According to MACE-MPA-0 (machine-learned potential), AlBNP (No. 156) has a shear modulus (Hill average) of 72.37 GPa, a Young's modulus (Hill average) of 182.6 GPa, an elastic constant C11 of 240.9 GPa, an elastic constant C12 of 83.77 GPa, an elastic constant C13 of 58.85 GPa and an elastic constant C33 of 262.6 GPa.
At the PET-OMat-S (machine-learned potential) level, V3CN2 (C2/m) (remark: without LO-TO splitting) shows a top optical phonon of 693 cm⁻¹.
According to DFT-LDA, Mn2P2S3Se3 (No. 8) (-1% biaxial strain in the (001) plane) has a volume of 20 Å³ per atom.
At the GGA-PBE level, GaInBN3 (No. 156) shows a hole mass (harmonic mean over directions) of 0.400 m_e.
At the GGA-PBEsol level, the Au-Ga-Al compound Au4GaAl7 (No. 160) shows an energy of formation of -0.4 eV per atom.
According to GGA-PBEsol, a sheet of SnSb2Te4 has a theoretical smallest direct gap of 0.821 eV.
At the PBE+U level, HgFeO2 (Fddd) shows a net moment of 0.0 μB per atom.
According to GGA-PBE, CdZnO2 (P-4m2) has a density of 5.981 g/cm³, a mean distance to the nearest neighbour of 2.069 Å, a lattice constant a of 3.424 Å, a lattice constant c of 4.968 Å and a mean distance from the Cd site to its 4 nearest neighbours of 2.221 Å.
At the SevenNet-l3i5 (machine-learned potential) level, Co2CS (No. 31) (-1.5% biaxial strain in the (010) plane, other dimensions held) (remark: doubtful: it relaxed to a cell whose proportions differ from the given one's by over 8%) shows an energy relative to the unstrained cell of 4.590 meV/atom and a mean in-plane stress, positive in tension of -4.554 GPa.
According to r²SCAN+D3(BJ), Mo3ReS8 (Pmm2) has a longest distance from Mo to its first shell of neighbours of 2.441 Å.
At the r2SCAN meta-GGA level, MnFe2PtNi8 (Pmm2) (remark: doubtful: it includes the strain energy of another functional's geometry) shows an energy of formation of -0.2 eV per atom.
At the PBEsol0 level, In3AlP2As2 (No. 5) shows a theoretical band gap of 1.8 eV.
At the r2SCAN meta-GGA level, the hafnium tin sulfide HfSnS4 (No. 164) (+2.4% biaxial strain in the (0001) plane) shows a theoretical smallest direct gap of 2.054 eV.
According to GW (G0W0 from PBE), the hafnium zirconium oxide HfZrO4 (No. 115) (+2.25% shear strain between [001] and [110]) has a theoretical smallest direct gap of 6.000 eV.
At the GGA-PBE level, a sheet of tungsten molybdenum telluride WMoTe4 shows an ionization potential of 4.7 eV.
According to PET-OMat-S (machine-learned potential), Ca2PH (P3m1) has an elastic constant C44 of 3.73 GPa, a Poisson's ratio (Hill average) of 0.358, a longitudinal speed of sound in a polycrystal of 4.522 km/s, a transverse speed of sound in a polycrystal of 2.125 km/s and an elastic Debye temperature of 244.6 K.
According to PET-MAD-S 1.6 (machine-learned potential), Hg3ZnSeTe3 (No. 160) has an energy of formation of -0.3 eV per atom.
According to optB86b-vdW, the Mo-Al compound MoAl (No. 67) has a density of states within about 0.2 eV of the Fermi level of 0.644 states/eV per atom and a mean Fermi velocity of 4.850 10⁵ m/s.
At the GGA-PBEsol level, HfWSiGeO8 (Imm2) shows an energy of formation of -2.4 eV per atom.
At the GW (G0W0 from PBE) level, SiO2 (Fd-3m) shows a theoretical band gap of 8.5 eV. As measured, SiO2 (phase not stated) has a band gap of 9.0 eV (300 K).
According to GGA-PBEsol, the Ti-Al compound TiAl (No. 129) (+3% uniaxial strain along [110], other dimensions held) has a density of states within about 0.2 eV of the Fermi level of 0.970 states/eV per atom and a uniaxial stress, positive in tension of 4.267 GPa.
According to r²SCAN+D3(BJ), FeOCl-type ZrNBr (+1.6% biaxial strain in the (001) plane, other dimensions held) has a theoretical band gap of 2.1 eV.
At the CHGNet 0.3.0 (machine-learned potential) level, the lithium magnesium manganese oxide Li2MgMn3O8 (No. 166) (-2.4% biaxial strain in the (0001) plane) shows an energy relative to the unstrained cell of 8.401 meV/atom and a mean in-plane stress, positive in tension of -5.662 GPa.
At the MACE-MPA-0 (machine-learned potential) level, the strontium ruthenium tin oxide Sr3Ru2SnO9 (No. 65) shows a volume of 13 Å³ per atom.
According to SevenNet-l3i5 (machine-learned potential), Li4GeCO6 (No. 5) (at 16 GPa) has a volume of 9 Å³ per atom.
At the optB88-vdW level, In2SeS (R3m) (+0.75% biaxial strain in the (0001) plane) (remark: without LO-TO splitting) shows a top optical phonon of 252 cm⁻¹.
At the r²SCANh level, the indium scandium oxide InScO3 (No. 194) (on the lattice of InAlO3) shows a theoretical smallest direct gap of 4.735 eV.
At the AM05 level, the sodium antimonide NaSb (No. 216) shows a density of states within about 0.2 eV of the Fermi level of 1.966 states/eV per atom and a mean Fermi velocity of 3.009 10⁵ m/s.
According to GGA-PBEsol, Mg6S5Te (No. 156) has a mean electron mass of 0.24 electron masses.
According to MS2, CaF2-type PtGa2 has a volume of 17 Å³ per atom. When PtGa2 (Fm-3m) is measured, the volume is 17.21 Å³/atom (diffraction).
At the rev-vdW-DF2 level, the yttrium gold aluminum telluride Y2AuAlTe5 (No. 156) (+1.6% biaxial strain in the (10-10) plane) shows a volume of 30 Å³ per atom.
According to Stillinger-Weber (force field), Hg2Zn2SeSTe2 (No. 156) (+1.5% uniaxial strain along [0001]) has an energy relative to the unstrained cell of 1.347 meV/atom and a uniaxial stress, positive in tension of 1.062 GPa.